1. tetragonal potassium lanthanum tin oxide KLaSn2O6 in No. 123, pressurized to 2.5 GPa: MACE-MPA-0 (machine-learned potential) volume 13.6 Å^3/atom
2. cubic gadolinium dodecaboride in No. 225, +2% axial strain in the [110] direction: PBEsol volume 8.1 Å^3/atom
3. Si2N2O in Cmc21, at 15 GPa: HSE06@PBE computed energy gap 7.13 eV
4. monoclinic AgHgAsS3 in No. 9, -1.5% isotropic strain within the (001) plane: r²SCAN lattice parameter along the a axis 6.597 Å, lattice constant b 11.17 Å, unit-cell edge length c 7.923 Å, density ρ 5.923 g cm⁻³, average nearest-neighbor distance ⟨dNN⟩ 2.334 Å, minimum distance from S to its nearest neighbors 2.255 Å; vs experimental value: AgHgAsS3 (Cc): a = 6.643, c = 7.732 Å (X-ray diffraction, on the paper's own axes); unstrained AgHgAsS3 (laffittite, Cc): density 6.11 g/cm³
5. Zr2PtNiSn2 in R3m, -1.5% uniaxial strain along [1-100]: PET-MAD-S 1.6 (machine-learned potential) volume 20.3 Å^3/atom
6. KRbAu2O4 in Amm2, -3% biaxial strain in the (001) plane, other dimensions held: HSE06@PBE computed energy gap 3.30 eV
7. tetragonal manganese aluminum nitride MnAl3N in No. 123: PBEsol density ρ 3.928 g cm⁻³, average nearest-neighbor distance ⟨dNN⟩ 2.137 Å, lattice parameter along the a axis 3.896 Å, unit-cell edge length c 4.173 Å, average distance from the Al site to the atoms in its nearest-neighbour shell 2.603 Å
8. trigonal ordered Cd0.75Zn0.25Se in No. 156, -0.75% isotropic strain within the (0001) plane: PBE harmonic mean of the directional hole effective masses 0.215 m₀, strain energy Es 0.780 meV per atom, average of the two in-plane principal stresses (tension taken as positive) -0.601 GPa
9. trigonal Al3B3N5P in No. 156, pressurized to 2 GPa: PBE+D3(BJ) density ρ 3.156 g cm⁻³, average nearest-neighbor distance ⟨dNN⟩ 1.698 Å, minimum distance from N to its nearest neighbors 1.432 Å, d_max from N to its first coordination shell 1.883 Å, relative volume change -20.83 %
10. orthorhombic silver copper mercury iodide AgCuHgI4 in No. 16: PET-MAD-S 1.6 (machine-learned potential) GH 6.64 GPa, E_Hill 17.77 GPa
11. tetragonal magnesium nitride MgN2 in No. 139: LDA formation enthalpy -0.28 eV atom⁻¹
12. Sr2TiNbO6 in P4/mmm: PBEsol volume 12.4 Å^3/atom